DFT results

As measured, Pd3Ta (I4/mmm) has a volume of 15.01 Å³/atom (diffraction).
Q: What does PBEsol give for D022 Pd3Ta?
A: The cell volume per atom is 14.9 A^3/atom.

Task: estimate the PBEsol result for GePb3Si6 in #160.
Answer: cell volume per atom 25.6 A^3/atom

Task: estimate the PBE+D3(BJ) result for Mo2ReS8Ti in #156.
Answer: cell volume per atom 17.4 A^3/atom

Q: What does PBE+D3(BJ) give for NbPCl in P-6m2?
A: The cell volume per atom is 18.4 A^3/atom.

Task: estimate the PET-MAD-S 1.6 (machine-learned potential) result for C2NbSi in #6.
Answer: cell volume per atom 12.3 A^3/atom

When RuV (Pm-3m) is measured, the volume is 13.37 Å³/atom (diffraction).
Task: estimate the LDA result for B2 RuV in #221.
Answer: cell volume per atom 12.8 A^3/atom

Task: estimate the LDA result for CuPt-ordered AsGa2P.
Answer: cell volume per atom 21.2 A^3/atom

Task: estimate the rev-vdW-DF2 result for CdO2Sn in #99.
Answer: cell volume per atom 17.4 A^3/atom

Task: estimate the Tersoff (force field) result for Ge3Si5 in #35 (at 4 GPa).
Answer: cell volume per atom 20.1 A^3/atom

Q: What does optB88-vdW give for Ruddlesden-Popper Sr2ZrO4 in I4/mmm?
A: The cell volume per atom is 15.8 A^3/atom.

Task: estimate the SevenNet-0 (machine-learned potential) result for LaNaO6Ti2 in #121 (-1.5% uniaxial strain along [001]).
Answer: cell volume per atom 11.7 A^3/atom

Task: estimate the Stillinger-Weber (force field) result for CdHg2S3 in Cm (-3% biaxial strain in the (100) plane).
Answer: cell volume per atom 24.1 A^3/atom

Q: What does LDA give for GeScInS4 in R3m?
A: The cell volume per atom is 20.4 A^3/atom.

Q: What does r²SCAN give for AgO2Sc in #156?
A: The cell volume per atom is 15.3 A^3/atom.

Task: estimate the PET-OMat-S (machine-learned potential) result for CoGe4Mn3 in #146 (at 4 GPa).
Answer: cell volume per atom 12.9 A^3/atom

Task: estimate the SevenNet-l3i5 (machine-learned potential) result for Hf3O8Zr in #121.
Answer: cell volume per atom 11.4 A^3/atom

In the lab, CSi (F-43m) shows a volume of 10.35 Å³/atom (diffraction).
Task: estimate the PBE+D3(BJ) result for 3C-CSi.
Answer: cell volume per atom 10.3 A^3/atom

Task: estimate the LDA result for AlAs6GaIn4 in #156 (+2.4% biaxial strain in the (0001) plane).
Answer: cell volume per atom 26.6 A^3/atom

Task: estimate the PET-OMAD-S (machine-learned potential) result for CuLi6Zn in #187.
Answer: cell volume per atom 15.6 A^3/atom

When GeO2 (P3221) is measured, the volume is 13.54 Å³/atom (298 K, diffraction).
Task: estimate the PBEsol result for α-quartz GeO2.
Answer: cell volume per atom 13.6 A^3/atom

Task: estimate the LDA result for Sn3SiGe2 in Imm2 (-1% biaxial strain in the (001) plane).
Answer: cell volume per atom 26.4 A^3/atom

Experiment gives HgI (I4/mmm) a volume of 34.92 Å³/atom (150 K, diffraction).
Q: What does LDA give for HgI in #216?
A: The cell volume per atom is 41.5 A^3/atom.

Task: estimate the LDA result for Hf2O9Pb3Zr in #123 (at 10 GPa).
Answer: cell volume per atom 13.0 A^3/atom

Task: estimate the PBEsol result for CaO6PbTi2 in #44.
Answer: cell volume per atom 11.6 A^3/atom